Simulation summary

- ordered GaTe<sub>0.5</sub>Se<sub>0.5</sub> (P-6m2), uniaxial [11-20] strain of +1.2%: HSE06+D3 lattice parameter c 16.62 Å, crystal density 5.132 g/cm^3, mean nearest-neighbour distance 2.506 Å, min. Se–1NN distance 2.506 Å, d<sub>max</sub> from Se to its first coordination shell 2.519 Å, average strain perpendicular to the loading direction -0.282 %
- VN<sub>2</sub>S<sub>6</sub> (R3), +2.25% biaxial (0001) strain at constant perpendicular cell length: vdW-DF-cx mean density of states in a window of roughly ±0.2 eV centred on E<sub>F</sub> 0.388 states/eV per atom
- AgNa<sub>3</sub>Br<sub>3</sub>I (Cm): r2SCAN+D3(BJ)-ATM (remark: doubtful: it includes the strain energy of another functional's geometry) energy relative to the composition-weighted average of Ag<sub>4</sub>Br<sub>3</sub>I and Na<sub>4</sub>Br<sub>3</sub>I in their I-42m forms 3.368 meV atom⁻¹
- InAlBi2 (P-4m2): PET-OMAD-S (machine-learned potential) volume per atom 34.9 Å3/atom
- BiAl2NaO6 (R3): MACE-MPA-0 (machine-learned potential) elastic stiffness constant C<sub>44</sub> 70.72 GPa, Poisson's ratio (Hill) 0.276, polycrystalline longitudinal elastic wave velocity v<sub>l</sub> 6.486 km s⁻¹, aggregate shear-wave velocity V<sub>S</sub> 3.610 km s⁻¹, θ<sub>D</sub> from elastic constants 542.0 K
- Y2ZnSnN4 (Pm): LDA (remark: doubtful: the gap is so narrow that the bands may be crossed or inverted) theoretical min. direct gap 0.174 eV
- AgCsI<sub>2</sub> (P4/nmm): PBEsol (remark: doubtful: two programs disagree under PBEsol) conduction-band effective mass 0.39 m_0
- CuCo<sub>2</sub>Y<sub>2</sub> (Immm), lattice parameters set to Y<sub>2</sub>Ir<sub>2</sub>Cu values: v2-sregTM mean density of states in a window of roughly ±0.2 eV centred on E<sub>F</sub> 0.857 states/eV per atom, spin polarisation near the Fermi level -21.54 %, maximum spin magnetic moment on a single atom 0.624 μB
- TiSiC<sub>2</sub> (P6<sub>3</sub>mc): TASK hole effective mass m<sub>h</sub>* harmonically averaged over directions 0.706 m_0
- ZrTa3B4 (Pmm2): optB86b-vdW (remark: doubtful: it includes the strain energy of another functional's geometry) ΔH<sub>f</sub> -0.80 eV/atom
- scheelite-type CaMoO4 (I41/a), +1% biaxial strain in the (110) plane: r²SCAN strain energy 1.152 meV atom⁻¹, mean in-plane normal stress in the tension-positive convention 1.418 GPa
- GaAs: GFN1-xTB (tight binding) volume per atom 24.1 Å3/atom; vs lab value: volume = 22.59 Å³/atom (diffraction)
- Sc2ZrZn (P4/mmm): PBEsol (remark: doubtful) mean magnitude of the group velocity on the Fermi surface 2.346 10⁵ m/s
- Sc2SiGeSe6 (R3), -1.5% biaxial strain in the (0001) plane: r2SCAN+D3(BJ) lowest optical phonon frequency at Γ (imaginary shown as negative) 82.00 cm⁻¹
- ZrIr2In (P4/mmm): PBEsol in-plane ρλ product 38.32 10⁻¹⁶ Ω m², ρ<sub>0λ</sub> along c 6.732 10⁻¹⁶ Ω m², Poisson's ratio (Hill) 0.331, polycrystalline longitudinal elastic wave velocity v<sub>l</sub> 4.697 km s⁻¹, aggregate shear-wave velocity V<sub>S</sub> 2.363 km s⁻¹, θ<sub>D</sub> from elastic constants 307.8 K
- ordered Mg<sub>0.25</sub>Cd<sub>0.25</sub>Zn<sub>0.5</sub>S (Cm), biaxial ε<sub>∥</sub> = +0.8%, (001) plane: r²SCAN a 13.16 Å, unit-cell parameter b 3.960 Å, lattice parameter c 6.815 Å, crystal density 3.762 g/cm^3, mean nearest-neighbour distance 2.379 Å, min. Cd–1NN distance 2.523 Å
- ordered Cs<sub>0.5</sub>Na<sub>0.5</sub>SnSb (P-3m1): PBEsol (remark: doubtful) lowest optical phonon frequency at Γ (imaginary shown as negative) -34.82 cm⁻¹
- LaNiO2 (P4/mmm), -2.4% biaxial strain in the (001) plane: LDA+U (remark: doubtful) strain energy 19.05 meV atom⁻¹, mean in-plane normal stress in the tension-positive convention -10.43 GPa
- SrHOBr (P6<sub>3</sub>mc): PBEsol θ<sub>D</sub> from elastic constants 240.7 K
- VP (Cmcm): HSE06 volume per atom 12.3 Å3/atom; vs lab value: VP (P63/mmc): volume = 13.62 Å³/atom (diffraction)
- CaRuIrAs2 (I-4m2): rev-vdW-DF2 volume per atom 18.7 Å3/atom
- Ru<sub>3</sub>GeSi<sub>2</sub> (P4/mmm): HSE06 (remark: doubtful: it includes the strain energy of another functional's geometry) ΔH<sub>f</sub> -0.68 eV/atom
- ordered La<sub>2</sub>GaSi<sub>2.5</sub>Ge<sub>0.5</sub> (C2): PBEsol theoretical VBM–CBM gap 0.00 eV
- TiAg<sub>2</sub>MgSe<sub>4</sub> (I-4), sheared by +1.5% between the [110] and [001] axes: TPSSh theoretical min. direct gap 2.149 eV
- LaAcAg<sub>2</sub>Se<sub>4</sub> (P2/m): r²SCAN theoretical VBM–CBM gap 2.09 eV
- Cu<sub>2</sub>ScLuO<sub>4</sub> (P-3m1): PBEsol lowest optical phonon frequency at Γ (imaginary shown as negative) 37.93 cm⁻¹, mean high-frequency relative permittivity 5.695, direction-averaged n(0) 2.386, linear birefringence (e-ray index minus o-ray index) -0.162
- Co<sub>2</sub>RuScC (P4/mmm): HSE06 (remark: doubtful) arithmetic mean of the Voigt and Reuss shear moduli 89.74 GPa, polycrystalline Young's modulus (Hill) 229.8 GPa, elastic stiffness constant C<sub>11</sub> 307.9 GPa, elastic stiffness constant C<sub>12</sub> 121.4 GPa, elastic stiffness constant C<sub>13</sub> 69.68 GPa, elastic stiffness constant C<sub>33</sub> 439.9 GPa
- InLi<sub>5</sub>O<sub>4</sub> (P2/m): HSE06 theoretical min. direct gap 5.242 eV
- Te2SeSO8 (Cm): DD-r2SCANH theoretical VBM–CBM gap 5.09 eV
- LuNbO4 (C2/m): r²SCAN theoretical VBM–CBM gap 3.76 eV
- BeMg<sub>2</sub>P<sub>2</sub> (P3m1): WC hole effective mass m<sub>h</sub>* harmonically averaged over directions 0.421 m_0
- VTl<sub>3</sub>Se<sub>2</sub>S<sub>2</sub> (Fmm2): PET-OMat-S (machine-learned potential) volume per atom 29.7 Å3/atom